Computed values

We ran DFT (PBE) on cubic SrF2 [Fm-3m] (at 6 GPa) and found that its lattice constant a is 5.707 angstrom, its theoretical density is 4.489 g/cm³, its average nearest-neighbour interatomic distance is 2.471 angstrom, its smallest first-neighbour distance of fluorine is 2.471 angstrom, its d<sub>max</sub> from F to its first coordination shell is 2.471 angstrom and its volumetric change is -7.476 %. As measured, SrF2 (fluorite, Fm-3m) at ambient pressure has a = 5.79 Å and a density of 4.277 g/cm³ (from X-ray cell). We ran DFT (PBE) on Ti<sub>2</sub>TaNi<sub>2</sub>Al<sub>11</sub> [P4mm, No. 99] and found that its lattice constant a is 3.900 angstrom, its c is 15.87 angstrom, its theoretical density is 4.754 g/cm³, its average nearest-neighbour interatomic distance is 2.701 angstrom, its smallest first-neighbour distance of nickel is 2.589 angstrom and its d<sub>max</sub> from Ni to its first coordination shell is 2.888 angstrom. We ran DFT (PBE) on HfWVC<sub>3</sub> [P-3m1, No. 164] (at 10 GPa) and found that its lattice constant a is 3.075 angstrom, its c is 15.08 angstrom, its theoretical density is 12.09 g/cm³, its average nearest-neighbour interatomic distance is 2.153 angstrom, its smallest first-neighbour distance of carbon is 2.093 angstrom and its d<sub>max</sub> from C to its first coordination shell is 2.253 angstrom. We ran DFT (r2SCAN) on ordered GaP<sub>0.375</sub>As<sub>0.625</sub> [P2, No. 3] (-2.25% uniaxial strain along [100]) and found that its lattice constant a is 7.721 angstrom, its lattice constant b is 5.634 angstrom, its c is 8.788 angstrom, its theoretical density is 4.955 g/cm³, its average nearest-neighbour interatomic distance is 2.382 angstrom and its smallest first-neighbour distance of phosphorus is 2.352 angstrom. We ran DFT (PBEsol) on ordered PbZr<sub>0.5</sub>Ti<sub>0.5</sub>O<sub>3</sub> [P4mm, No. 99] (+1.2% biaxial strain in the (001) plane) and found that its lattice constant a is 4.037 angstrom, its c is 8.289 angstrom, its theoretical density is 7.984 g/cm³, its average nearest-neighbour interatomic distance is 2.073 angstrom, its smallest first-neighbour distance of titanium is 1.773 angstrom and its d<sub>max</sub> from Ti to its first coordination shell is 1.773 angstrom. We ran PBE+U on NiTi2As2O10 [P21/c] and found that its lattice constant a is 7.616 angstrom, its lattice constant b is 7.656 angstrom, its c is 7.579 angstrom and its conventional unit cell angle β is 118.5 deg. We ran r2SCAN+D3(BJ) on AlB4N3As2 [Cm] and found that its lattice constant a is 7.972 angstrom, its lattice constant b is 6.998 angstrom, its c is 5.021 angstrom, its theoretical density is 3.266 g/cm³, its average nearest-neighbour interatomic distance is 1.589 angstrom and its conventional unit cell angle β is 108.0 deg. When MgSn3Zn2O6 [Pm] (-1.5% biaxial strain in the (001) plane) is calculated with PBE+D3(BJ), the lattice constant a is 4.898 angstrom, the lattice constant b is 3.284 angstrom, the c is 11.48 angstrom, the theoretical density is 5.468 g/cm³, the average nearest-neighbour interatomic distance is 2.027 angstrom and the smallest first-neighbour distance of oxygen is 1.929 angstrom. We ran PBE+U on NaBaFeO<sub>3</sub> [Cmce, No. 64] and found that its lattice constant a is 5.849 angstrom, its lattice constant b is 11.32 angstrom and its c is 12.90 angstrom. When EuRuAl<sub>3</sub> [P4/mmm, No. 123] is calculated with PBE+U, the lattice constant a is 6.569 angstrom and the c is 6.547 angstrom. We ran DFT (PBEsol) on ordered Sn<sub>0.7</sub>Si<sub>0.3</sub> [Imm2, No. 44] (-1% biaxial strain in the (001) plane) and found that its lattice constant a is 3.773 angstrom, its lattice constant b is 5.634 angstrom, its c is 22.35 angstrom, its theoretical density is 6.397 g/cm³, its average nearest-neighbour interatomic distance is 2.749 angstrom and its smallest first-neighbour distance of tin is 2.722 angstrom. We ran DFT (PBEsol) on BaCuSnO4 [I4mm] and found that its lattice constant a is 3.820 angstrom, its c is 12.97 angstrom, its theoretical density is 6.734 g/cm³ and its average nearest-neighbour interatomic distance is 2.103 angstrom. We ran DFT (PBEsol) on BaSrNiBiO<sub>6</sub> [F-43m, No. 216] and found that its lattice constant a is 8.077 angstrom, its theoretical density is 7.421 g/cm³ and its average nearest-neighbour interatomic distance is 2.122 angstrom. When TaNbC [P2/m] is calculated with DFT (LDA), the lattice constant a is 4.910 angstrom, the lattice constant b is 3.090 angstrom, the c is 5.350 angstrom, the theoretical density is 11.70 g/cm³, the average nearest-neighbour interatomic distance is 2.169 angstrom and the conventional unit cell angle β is 90.11 deg. We ran DFT (r2SCAN) on La<sub>3</sub>Sc [Imm2, No. 44] (-2.4% uniaxial strain along [010]) and found that its lattice constant a is 3.740 angstrom, its lattice constant b is 11.48 angstrom, its c is 6.343 angstrom, its theoretical density is 5.631 g/cm³, its average nearest-neighbour interatomic distance is 3.464 angstrom and its smallest first-neighbour distance of scandium is 3.446 angstrom. We ran DFT (PBE) on TiSi (titanium monosilicide) [Cmmm, No. 65] (+4.5% biaxial strain in the (001) plane) and found that its lattice constant a is 3.807 angstrom, its lattice constant b is 4.418 angstrom, its c is 3.659 angstrom, its theoretical density is 4.099 g/cm³, its average nearest-neighbour interatomic distance is 2.640 angstrom and its smallest first-neighbour distance of titanium is 2.640 angstrom. Experiment gives unstrained TiSi (orthorhombic, Pnma) a density of 4.24 g/cm³.